Computed values

crystal, space group, method, remark, bulk-to-shear modulus ratio, P-wave velocity V_P [km s⁻¹], transverse elastic wave velocity v_t [km s⁻¹], Debye velocity [km s⁻¹], Debye temperature [K], minimum lattice thermal conductivity [W m⁻¹ K⁻¹], measured
TiRhAuZn, P4mm, r2SCAN meta-GGA, "metallic, and in good metals electrons carry most of the heat", 3.09, 4.50, 2.14, 2.40, 289, 0.80, -
Sm2ZrS5, Pnma, r2SCAN meta-GGA, -, 1.88, 5.26, 2.93, 3.26, 352, 0.81, -
Zr, P63/mmc, r2SCAN meta-GGA, "metallic, and in good metals electrons carry most of the heat", 3.22, 4.44, 2.08, 2.34, 243, 0.58, "Zr (hexagonal, P63/mmc): longitudinal speed of sound 4650 m/s (298 K), transverse speed of sound 2250 m/s (298 K); Zr (phase not stated): Debye temperature 290 K (5 K, calorimetric)"
Ti5O2, C2/c, r2SCAN meta-GGA, "metallic, and in good metals electrons carry most of the heat", 1.99, 7.70, 4.22, 4.71, 597, 1.6, -
YAG (Y3Al5O12), Ia-3d, r2SCAN meta-GGA, -, 1.65, 8.62, 4.99, 5.54, 745, 2.1, "longitudinal speed of sound 8.6 km/s (Voigt-Reuss-Hill average of measured elastic constants), transverse speed of sound 5.03 km/s (garnet, single crystal), Debye temperature 741 K (from elastic constants)"
Zn2In2S5, P63mc, r²SCAN+rVV10, -, 2.64, 4.64, 2.33, 2.61, 278, 0.66, -
CuIr2O6, P42/mnm, r2SCAN meta-GGA, -, 2.92, 6.03, 2.92, 3.29, 449, 1.4, -
Ti3Se, I-4, r2SCAN meta-GGA, "metallic, and in good metals electrons carry most of the heat", 2.16, 6.22, 3.33, 3.71, 437, 1.1, -
Bi3Se2S2, C2/m, r²SCAN+rVV10, "metallic, and in good metals electrons carry most of the heat", 4.86, 2.66, 1.07, 1.21, 117, 0.28, -
ordered Ge0.75Si0.25O2, P3221, r2SCAN meta-GGA, -, 1.37, 4.65, 2.82, 3.12, 392, 1.0, -
Ga2SnBi2, I4/mmm, r²SCAN+rVV10, "metallic, and in good metals electrons carry most of the heat", 4.45, 2.86, 1.19, 1.35, 136, 0.33, -
NiCr2TiO6, R3, r²SCAN+U, -, 2.07, 8.40, 4.55, 5.08, 704, 2.1, -
Ba2Co5Ge4, C2/m, r2SCAN meta-GGA, "metallic, and in good metals electrons carry most of the heat", 1.71, 4.14, 2.37, 2.64, 292, 0.68, -
TaCrGaC, P63mc, r2SCAN meta-GGA, "metallic, and in good metals electrons carry most of the heat", 1.59, 5.62, 3.28, 3.64, 459, 1.2, -
Y2FeGa6, Fm-3m, r2SCAN meta-GGA, "metallic, and in good metals electrons carry most of the heat", 2.64, 4.43, 2.22, 2.49, 283, 0.72, -
Hf3Zr2Mn, Cmmm, r2SCAN meta-GGA, "metallic, and in good metals electrons carry most of the heat", 2.04, 4.27, 2.33, 2.60, 282, 0.66, -
La2Ir4ZnGa3, P-4m2, r2SCAN meta-GGA, "metallic, and in good metals electrons carry most of the heat", 3.48, 4.12, 1.88, 2.12, 237, 0.62, -
Ta3Mn4Ga, P4/mmm, r2SCAN meta-GGA, "metallic, and in good metals electrons carry most of the heat", 1.88, 5.03, 2.81, 3.13, 381, 0.99, -
Fe3Al2Si3O12, Cc, r²SCAN+U, -, 1.86, 8.46, 4.73, 5.27, 738, 2.2, "Fe3Al2Si3O12 (almandine (garnet), Ia-3d): transverse speed of sound 4.68 km/s; Fe3Al2Si3O12 (almandine, Ia-3d): longitudinal speed of sound 8510 m/s (298 K, average over crystal directions)"
MgZr2Al2, P4/mbm, r2SCAN meta-GGA, "metallic, and in good metals electrons carry most of the heat", 1.44, 6.53, 3.92, 4.33, 474, 1.1, -
ScHfInAl, P4mm, r2SCAN meta-GGA, "metallic, and in good metals electrons carry most of the heat", 1.79, 4.63, 2.62, 2.91, 318, 0.74, -
SrAlGeH, P3m1, r2SCAN meta-GGA, -, 1.23, 5.27, 3.29, 3.62, 401, 0.91, -
MgCoNiIn, F-43m, r2SCAN meta-GGA, "metallic, and in good metals electrons carry most of the heat", 1.71, 5.13, 2.94, 3.26, 398, 1.0, -
C2H3O7PU, P21/c, r²SCAN+rVV10, -, 1.61, 3.97, 2.32, 2.57, 339, 0.94, -